{"compound": "Ga2AlAsSb2", "space_group": "P3m1", "system": "on the lattice of Ga2AlPSb2", "method": "HSE12s", "theoretical smallest direct gap [eV]": 0.324}
{"compound": "MgScRh", "space_group": "P-62m", "method": "r²SCAN+rVV10", "density of states within about 0.2 eV of the Fermi level [states/eV per atom]": 0.580}
{"compound": "Li5AgH4At2", "space_group": "C222", "method": "PBEsol", "energy of formation [eV per atom]": -0.5}
{"compound": "Co2NiAl2", "space_group": "R3m", "method": "r2SCAN", "lowest optical phonon at the zone centre (negative if imaginary) [cm⁻¹]": 165.5}
{"compound": "FeSi", "space_group": "Pm-3m", "system": "+3% biaxial strain in the (001) plane, other dimensions held", "method": "r2SCAN", "remark": "without LO-TO splitting", "top optical phonon [cm⁻¹]": 288, "experimental value": "unstrained FeSi (cubic, P213): highest zone-centre phonon 466 cm⁻¹ (single crystal, 20 K, infrared reflectivity with Kramers-Kronig analysis)"}
{"compound": "Sc3ZnAl2", "space_group": "P4/mmm", "system": "+3% biaxial strain in the (110) plane", "method": "MACE-MPA-0 (machine-learned potential)", "volume [Å³ per atom]": 20}
{"compound": "TiRu2Sn", "space_group": "Fm-3m", "system": "on the lattice of ZrRu2Sn", "method": "optPBE-vdW", "lowest optical phonon at the zone centre (negative if imaginary) [cm⁻¹]": 156.6}
{"compound": "Mg4ScAg", "space_group": "P4/mmm", "method": "AM05+SOC", "density of states within about 0.2 eV of the Fermi level [states/eV per atom]": 0.710}
{"compound": "BiSeO", "space_group": "I4/mmm", "method": "PBEsol", "shear modulus (Hill average) [GPa]": 19.16, "Young's modulus (Hill average) [GPa]": 53.11, "elastic constant C11 [GPa]": 131.8, "elastic constant C12 [GPa]": 78.77, "elastic constant C13 [GPa]": 43.15, "elastic constant C33 [GPa]": 114.0}
{"compound": "HgMg3S2Te2", "space_group": "R3m", "method": "vdW-DF3-opt2", "energy of formation [eV per atom]": -0.9}
{"compound": "Sn4Si3C", "space_group": "P3m1", "system": "+2.25% biaxial strain in the (0001) plane", "method": "PBEsol", "remark": "without LO-TO splitting", "top optical phonon [cm⁻¹]": 526}
{"compound": "Ta3Pt4Cu", "space_group": "Pmmm", "method": "HSE06", "elastic Debye temperature [K]": 310.3}
{"compound": "BaSr2CaTe4", "space_group": "P2/m", "system": "+1% biaxial strain in the (100) plane, other dimensions held", "method": "r2SCAN", "theoretical smallest direct gap [eV]": 2.069}
{"compound": "Mg2Sc2Cu3Zn", "space_group": "P-4m2", "method": "PBEsol", "lowest optical phonon at the zone centre (negative if imaginary) [cm⁻¹]": 56.43, "resistivity from phonons at 300 K (in the basal plane) [μΩ cm]": 18.46, "resistivity from phonons at 300 K (along c) [μΩ cm]": 18.43, "electron-phonon coupling constant λ": 0.402, "electrons' mean free path at 300 K [nm]": 6.002}
{"compound": "V3Te", "space_group": "Pm-3n", "method": "PET-OMAD-S (machine-learned potential)", "bulk modulus [GPa]": 183}
{"compound": "AgCuGa2O4", "space_group": "P-6m2", "method": "HSE06", "theoretical smallest direct gap [eV]": 3.075}
{"compound": "BaIrNiZn", "space_group": "R3m", "method": "r2SCAN", "density [g/cm³]": 8.626, "mean distance to the nearest neighbour [Å]": 2.628, "lattice constant a [Å]": 4.280, "lattice constant c [Å]": 16.52, "mean distance from the Zn site to its 6 nearest neighbours [Å]": 2.527}
{"compound": "Rb2CrF5", "space_group": "P4/mmm", "system": "+4.5% biaxial strain in the (001) plane", "method": "PBEsol", "net moment [μB per atom]": 0.0}
{"compound": "La2ScSnN", "space_group": "P4/mmm", "method": "AM05", "volume [Å³ per atom]": 23}
{"compound": "In3AlGa2P6", "space_group": "C2/m", "method": "r2SCAN", "transverse speed of sound in a polycrystal [km/s]": 2.648, "elastic Debye temperature [K]": 333.3}
{"compound": "AlSnCu", "space_group": "Ima2", "method": "LDA (VWN)", "density of states within about 0.4 eV of the Fermi level [states/eV per atom]": 0.335}
{"compound": "hcp Ni", "system": "+3% shear strain between [1-100] and [11-20]", "method": "PBEsol", "density of states within about 0.2 eV of the Fermi level [states/eV per atom]": 1.981, "mean Fermi velocity [10⁵ m/s]": 1.995, "spin polarisation near the Fermi level [%]": -82.86, "largest spin moment on one atom [μB]": 0.674, "energy relative to the unstrained cell [meV/atom]": 3.163, "shear stress [GPa]": 3.148, "experimental value": "unstrained Ni (fcc, Fm-3m): ordered moment 0.6 μB (for Ni, 0 K, neutron diffraction)"}
{"compound": "Mg2Nb2Ti", "space_group": "I4/mmm", "method": "PBEsol", "remark": "without LO-TO splitting", "top optical phonon [cm⁻¹]": 250}
{"compound": "TiW3", "space_group": "Immm", "system": "on the lattice of TiCr3", "method": "HSE06", "lowest optical phonon at the zone centre (negative if imaginary) [cm⁻¹]": 185.7}